DFT results

1. TlAsTeO6 (P312): HSE06 hybrid DFT computed min. direct gap 3.47 eV
2. GeSc2Y (P4/mmm): r2SCAN meta-GGA mass per unit volume 4.42 g/cm³, energy relative to competing phases 44 meV per atom, cohesive energy 4.61 eV per atom, density of states at the Fermi level 0.86 per eV per atom
3. HLiO4S (P1): r2SCAN+rVV10 net spin moment 0.00 μB per atom
4. Ag3VO4 (Fdd2): HSE06 hybrid DFT computed min. direct gap 2.57 eV
5. H2V (I4/mmm), double counting: fixed, kelvin: 600: PBEsol+DMFT at 600 K with a fixed double counting DMFT magnetic-ion character of the band-edge states (lesser of the two edge values, 0 if there is no gap or a broad band defines it) 0.0 %
6. Al8Fe4Ni (I4/mmm): PBEsol, harmonic PBEsol frequency of the lowest zone-center optical mode (imaginary given as negative) 94 cm⁻¹, highest zone-centre vibrational frequency in PBEsol neglecting LO–TO splitting 463 cm⁻¹, min ω_ph(q) over cell-doubling q (PBEsol, < 0 if imaginary) 47 cm⁻¹, largest imaginary phonon frequency from PBEsol (shown as negative, 0 if none) 0 cm⁻¹, ω_max (PBEsol phonons) 463 cm⁻¹, average phonon frequency (PBEsol) 281 cm⁻¹
7. Cl5Fe3HO (Cm): r2SCAN+rVV10 highest magnetic moment on any atom 3.42 Bohr magnetons, μ_0M 0.00 T, min(E_non-FM) − E_FM -1.2 meV per magnetic atom
8. InO6Sr2Ta (R-3): r2SCANh enthalpy of formation -2.98 eV per atom
9. As2Mn2O7 (C2): DFT (PBE) average volume per atom 13.0 Å3/atom; vs observed: As2Mn2O7 (C2/m): volume 12.57 Å³/atom (295 K, diffraction)
10. LiNaO3Pb (C2/c): r2SCAN meta-GGA average volume per atom 11.9 Å3/atom
11. Sr3Fe4O8Cl2 (C2/m): r2SCAN meta-GGA highest magnetic moment on any atom 3.44 Bohr magnetons, μ_0M 0.00 T, min(E_non-FM) − E_FM -440 meV per magnetic atom
12. LaO3Y (R3c), compare: mixture: DFT-LDA V_0 (LDA) 14.99 Å3/atom, LDA-calculated formation enthalpy ΔH_f at 0 K -3.787 eV per atom